Computed values

We ran DFT (LDA) on a 2D sheet of ReMoSe4 (cell parameters taken from MoReS4) and found that its density of states within about 0.2 eV of the Fermi level is 0.374 states/eV per atom.
We ran DFT-PBEsol on tetragonal Bi2PrO4I (space group #123) (+0.5% [100] uniaxial strain) and found that its volume is 18.5 Å³/atom. In the lab, unstrained Bi2PrO4I (P4/mmm) shows a volume of 18.94 Å³/atom (diffraction).
When rhombohedral lanthanum ferrite (alternating spin-up and spin-down (0001) planes) is calculated with WC (remark: doubtful: it includes the strain energy of another functional's geometry), the energy relative to the ferromagnetic start is 41.89 meV per Fe atom.
When hexagonal TaMoW2S8 (space group #187) is calculated with PBE+D3(BJ), the density is 7.046 g/cm³, the mean distance to the nearest neighbour is 2.420 Å, the lattice constant a is 3.190 Å, the lattice constant c is 24.09 Å and the mean distance from the Ta site to its 6 nearest neighbours is 2.442 Å.